DFT results

The (017) face of orthorhombic HfTa2B4 (space group Immm, #71) was studied in r²SCAN, where its surface energy equals 3.55 J/m2.
Within r²SCAN, the (21-31) face of hexagonal ZrTi3 (space group P63/mmc, #194) is found to have a work function of 3.58 eV.
Within r²SCAN, the (20-1) face of monoclinic RbRh5S8 (space group C2/m, #12) is found to have a surface energy of 0.39 J/m2.
trigonal Bi3Te2Se (space group P-3m1, #164) was studied in rev-vdW-DF2, where its density equals 8.00 g/cm³, its energy above competing phases equals 1 meV/atom and its states at Fermi level equals 0.04 per eV per atom.
LiGaSi (space group F-43m) was studied in r²SCAN, where its density equals 3.52 g/cm³, its energy above competing phases equals 46 meV/atom and its cohesive energy equals 3.24 eV/atom.
Within a photovoltaic cell's simulation (drift-diffusion, with HSE06's gap and AMSET on r²SCAN's bands), Bi6TiO8(PO4)2 (space group C2) is found to have a cell efficiency under the laser at 450 nm of 0.00 %.
Within HSE, monoclinic Ca4AsBr5 (space group C2/m, #12) is found to have a calculated least direct gap of 2.75 eV.
The (010) face of orthorhombic PbCu2Se2S (space group Cmc21, #36) was studied in r²SCAN, where its work function equals 5.04 eV.
hexagonal Ba3MnN3 (space group P63/m, #176) was studied in r²SCAN, where its calculated band gap equals 0.00 eV.
Within r²SCAN, hexagonal Fe3GaSi2 (space group P6/mmm, #191) is found to have a mass that the first step takes up as S of 10.9 %.
Within G0W0 with the Bethe-Salpeter equation (from r²SCAN), InNbO4 (space group P2/c) is found to have an energy of the lowest direct exciton by G0W0 and the Bethe-Salpeter equation of 4.64 eV and a calculated binding energy of the exciton that the optical gap counts of 0.64 eV.
In the lab, MgPd (Pm-3m) shows a volume of 15.78 Å³/atom (diffraction). Within r²SCAN, CsCl-type MgPd is found to have a volume of 15.7 Å³/atom.